MoFe3Si2 (P4/mmm), +1.6% uniaxial strain along [001] by r2SCAN => calculated band gap 0.0 eV
NaInTe2 (I4/mcm) by HSE06 => calculated band gap 1.3 eV
Mg2ZrLi (P4/mmm) by HSE06 => calculated band gap 0.0 eV
SO2 (sulfur(IV) oxide) (Ama2) by DD-PBE0 => calculated band gap 7.6 eV
C49 zirconium disilicide, +3% uniaxial strain along [100] by WC => calculated band gap 0.0 eV; vs experiment: unstrained ZrSi2 (Cmcm): band gap = 0 eV (metallic, no gap)
HfZrSnS6 (Cm), -1% biaxial strain in the (001) plane by CAM-B3LYP => calculated band gap 4.5 eV
Sr2ScSbO6 (I4/m) by WC => calculated band gap 3.8 eV
ZrOsSi (P-62m), on the lattice of ZrOsGe by HSE06 => calculated band gap 0.0 eV; vs experiment: unstrained ZrOsSi (Pnma): band gap = 0 eV (a metal, no gap)